## orthorhombic copper metagermanate in Pmma
r2SCAN+rVV10 results
remark: not the ground state
calculated bandgap: 1.0 eV
measured: band gap 3.5 eV (orthorhombic chain germanate, optical absorption)

## HfS2Se4Zr2 in P3m1, biaxial ε∥ = +0.75%, (0001) plane
rVV10 results
calculated bandgap: 0.4 eV

## La3Tl3Se2STe3 in Cm
DFT (LDA) results
calculated bandgap: 1.0 eV

## CuScSe2 in I-42d
B1WC results
calculated bandgap: 2.1 eV

## CdSe4TeZn4 in Imm2, 0.5 GPa
DFT-HSE06 results
calculated bandgap: 1.6 eV

## Ba2BiNbO6 in R-3, biaxial ε∥ = -1%, (0001) plane
DFT (LDA) results
calculated bandgap: 2.0 eV
measured: Ba2BiNbO6 (double perovskite, R-3): band gap 2.8 eV (film, 300 K, UV-vis-NIR absorption)

## Mo2NZr in Cmmm
DFT-HSE06 results
calculated bandgap: 0.0 eV

## CuNi2Zr in P4/mmm
DFT-HSE06 results
calculated bandgap: 0.0 eV

## zirconium triselenide in P2_1/m
HSE06+D3(BJ) results
calculated bandgap: 0.7 eV
measured: optical gap 1.1 eV (for indirect transitions, at room temperature, from a Tauc plot of absorption, on a single crystal)

## Cl4Cs2F2Ge in I4/mmm, biaxial ε∥ = +1%, (001) plane
DFT-HSE06 results
calculated bandgap: 4.6 eV

## D019 Co3W, -3% (0001) biaxial strain, out-of-plane dimension fixed
DFT-HSE06 results
calculated bandgap: 0.0 eV

## Ni6Ge2Si in P-62m, +2% biaxial strain in the (0001) plane
DFT-r2SCAN results
calculated bandgap: 0.0 eV